Calculated properties

compound & space group & case & method & result & expt. \\
\hline
RbTlCdSe2 & C2/m & (010) surface, 6.6 Å film & r²SCAN & ionization energy 4.2 eV & - \\
V2O5 & Fdd2 & neutral H interstitial, 28-atom cell & GW (G0W0 from r2SCAN) & computed widest gap near the Fermi level 3.107 eV; computed gap between filled and empty levels 1.739 eV & undoped V2O5 (orthorhombic alpha-V2O5, Pmmn): optical gap 2.47 eV (powder, UV-Vis absorption) \\